DFT results

crystal & symmetry & theory & average volume per atom [Å³/atom] & experimental value \\
\hline
rhombohedral Ta6Na2C7 & R-3m & r2SCAN meta-GGA & 12.9 & - \\
Cu3BSe3 & Pnma & HSE06+D3 & 17.7 & - \\
cubic AlN (aluminum nitride) & Pm-3n & r2SCAN meta-GGA & 12.6 & AlN (P63mc): volume 10.43 Å³/atom (diffraction) \\
monoclinic Nd8C3N12 & P21/m & HSE06 hybrid DFT & 17.0 & - \\
hexagonal GaHfNi2 & P63/mmc & revTPSS & 13.9 & GaHfNi2 (Fm-3m): volume 13.81 Å³/atom (diffraction) \\
Rb3VSe4 & Pnma & r²SCAN+rVV10 & 33.1 & - \\
monoclinic HgBi2O4 & P21/c & r²SCAN+rVV10 & 17.3 & - \\
trigonal Pd6S & P-3m1 & r2SCAN meta-GGA & 16.1 & - \\
Sc2Mg2Zr2Nb4NiAl9 & R-3m & r2SCAN meta-GGA & 17.4 & - \\
trigonal ZrHfN & P3m1 & r2SCAN meta-GGA & 15.9 & - \\
tetragonal OsSmGe & I4/mmm & r2SCAN meta-GGA & 20.7 & - \\
TaNiPd & P4/nmm & OFR2 & 14.2 & - \\
hexagonal Nb3GaO6 & P63/mcm & r2SCAN meta-GGA & 11.3 & - \\
monoclinic Ti3AlO8 & P2/m & r²SCAN+U & 10.2 & - \\
tetragonal AlAuZn2Se4 & I-42m & r2SCAN meta-GGA & 23.5 & - \\
tetragonal Al3KAs2S2 & I-4m2 & r²SCAN+rVV10 & 22.9 & - \\